First-principles data

With r²SCAN and HSE06, we obtain for tetragonal AgAu2O4 in #88 a static dielectric constant of 12.2.
Calculations on tetragonal ordered Cd0.5Zn0.5Te in #115 with r²SCAN with spin–orbit coupling yield an intrinsic electrical conductivity divided by the relaxation time at 600 K of 3.6e-05 ×10¹⁸ per Ω m s and an intrinsic electrical conductivity divided by the relaxation time at 900 K of 0.0029 ×10¹⁸ per Ω m s.
Calculations on Bi3CuS5 in C2/m with HSE06 with spin–orbit coupling yield a n_i at room temperature of 1.5e+16 cm^-3, a n_i at 600 K of 1.4e+18 cm^-3 and a n_i at 900 K of 8.8e+18 cm^-3.
Calculations on Nb3Rh in Pm-3n with r2SCAN yield a dimensionless electron–phonon coupling (EPC) strength λ of 0.43, a percentage of the electron-phonon coupling constant λ from the three lowest branches of 11 %, a SC transition temperature (Tc) of 0.54 K, an anisotropic superconducting transition temperature of 0.60 K, a McMillan T_c of 0.59 K and an Allen–Dynes T_c of 0.60 K. Experimentally, it has a superconducting temperature of 2.5 K.
Calculations on tetragonal CuZn2AlSe4 in #121 with r2SCAN yield an average on-site force constant of Cu of 61 N/m, an average on-site force constant of Zn of 98 N/m, an average on-site force constant of Al of 170 N/m and an average on-site force constant of Se of 146 N/m.
Calculations on n-type carriers in monoclinic Ag2B2SeS3 in #5 with r²SCAN with spin–orbit coupling yield an absolute Seebeck coefficient S(T = 900 K) at doping level N = 1e+18 cm⁻³ of -542 μV/K, an absolute Seebeck coefficient S(T = 900 K) at doping level N = 1e+19 cm⁻³ of -347 μV/K, an absolute Seebeck coefficient S(T = 900 K) at doping level N = 1e+20 cm⁻³ of -182 μV/K and an absolute Seebeck coefficient S(T = 900 K) at doping level N = 1e+21 cm⁻³ of -101 μV/K.
Calculations on monoclinic iridium dinitride (IrN2) in #14 (600 K) with r2SCAN yield a lattice thermal conductivity of 50 W/(m K), a lattice contribution to thermal conductivity in the isotopically pure limit of 51 W/(m K), a κ_ph with boundary scattering for 100 nm grains of 24 W/(m K), a thermal diffusivity α (lattice only) of 13 mm²/s, a constant-volume volumetric heat capacity ρc_v of 3.88 MJ/(m³ K) and a heat-capacity-weighted mean anharmonic linewidth relative to frequency (%) of 0.69.
With HSE06, we obtain for the Hg 4f7/2 core level of stannite-type Cu2HgGeS4 an electron binding energy with the valence band edge E_v taken as zero of 98.61 eV.
With r²SCAN+U and HSE06, we obtain for monoclinic SrNiF5 in #15 (remark: has imaginary modes) a wavenumber of the highest-lying longitudinal polar phonon of 718 1/cm.
Calculations on monoclinic caesium trivanadate (CsV3O8) in #11 (600 K) with r2SCAN yield a phonon frequency below which 50% of the heat is carried for a grain size of 100 nm of 57 1/cm and a phonon frequency below which 90% of the heat is carried for a grain size of 100 nm of 571 1/cm.
With r²SCAN with spin–orbit coupling, we obtain for n-type carriers in tetragonal InPS4 in #82 an absolute Seebeck coefficient S(T = 900 K) at doping level N = 1e+18 cm⁻³ of -739 μV/K, an absolute Seebeck coefficient S(T = 900 K) at doping level N = 1e+19 cm⁻³ of -541 μV/K, an absolute Seebeck coefficient S(T = 900 K) at doping level N = 1e+20 cm⁻³ of -346 μV/K and an absolute Seebeck coefficient S(T = 900 K) at doping level N = 1e+21 cm⁻³ of -167 μV/K.
With HSE06 with spin–orbit coupling, we obtain for electrons in CaWON2 in P1 an absolute Seebeck coefficient S(T = 600 K) at doping level N = 1e+18 cm⁻³ of -614 μV/K, an absolute Seebeck coefficient S(T = 600 K) at doping level N = 1e+19 cm⁻³ of -417 μV/K, an absolute Seebeck coefficient S(T = 600 K) at doping level N = 1e+20 cm⁻³ of -230 μV/K and an absolute Seebeck coefficient S(T = 600 K) at doping level N = 1e+21 cm⁻³ of -72 μV/K.
Calculations on ζ-dimanganese nitride with r2SCAN (remark: without LO-TO splitting) yield a top zone-centre optical mode of 565 1/cm.
With r²SCAN with spin–orbit coupling, we obtain for n-type carriers in monoclinic Cd2OS in #8 (remark: The undoped crystal's own electrons and holes change the coefficient by 10 μV/K or more up to 10¹⁸ per cm³ at 900 K, and the second set's often at heavier doping and lower temperature too. Those values hang on the gap, and on giving electrons and holes the same relaxation time. r2SCAN usually makes a gap too narrow. HSE06 gives these bands a gap of 1.19 eV) a maximum S²σ/τ at room temperature of 1.3 ×10¹⁰ W/(m K² s), a maximum S²σ/τ at 600 K of 3.6 ×10¹⁰ W/(m K² s) and a maximum S²σ/τ at 900 K of 6.6 ×10¹⁰ W/(m K² s).
With r2SCAN, we obtain for CaMg2AsP in P3m1 (at 600 K) a Λ_median of heat-carrying phonons of 13 nm, a median heat-carrier speed of 3.1 km/s and a τ_median of heat-conducting phonons of 3.8 ps.
Calculations on orthorhombic MgP2 in #64 with HSE06 with spin–orbit coupling yield a S (undoped, 900 K) of -385 μV/K.